DFT results

Crystal & Space group & experiment & Theory & Volume per atom [Å3/atom] \\
\hline
Ta3SiN & Cmcm & - & r²SCAN & 13.9 \\
BaTiOF4 & Pbcn & BaTiOF4 (Pbcm): volume = 14.02 Å³/atom (diffraction) & HSE & 15.7 \\
HfMgN$_2$ & R-3m & - & r²SCAN & 11.2 \\
Ce2Ir3Al9 & Cmcm & - & r²SCAN & 17.0 \\